First-principles data

| Crystal | Space group | Method | Remark | Result | measured |
|---|---|---|---|---|---|
| ScW2Re3B4 | Pmmm | r²SCAN | - | net magnetic moment μ 0.00 μB per atom | - |
| Na$_6$Mn$_5$Te$_8$ | Cm | r²SCAN | - | ΔH$_f$ -0.85 eV atom⁻¹ | - |
| Ti$_3$Tc$_3$Ge$_2$Si | P$\bar{6}$2m | r²SCAN | - | bulk elastic modulus 209 GPa | - |
| BaSi | Cmcm | GGA-PBE | - | mean atomic volume 31.6 Å3/atom | volume = 30.97 Å³/atom (diffraction) |
| LiTbTe$_2$ | P3m1 | GGA-PBE | 4f moments left out | net magnetic moment μ 0.00 μB per atom | - |
| CoF$_4$ | C2/c | r2SCAN+U | - | mean atomic volume 11.5 Å3/atom | - |
| Fe$_2$(OH)$_3$Cl | R$\bar{3}$m | r²SCAN | - | calculated E$_g$^dir 0.56 eV | - |
| TaVO4 | Pnc2 | r2SCAN+rVV10 | - | volumetric mass density 7.55 g/cc; E$_{coh}$ 7.09 eV atom⁻¹ | - |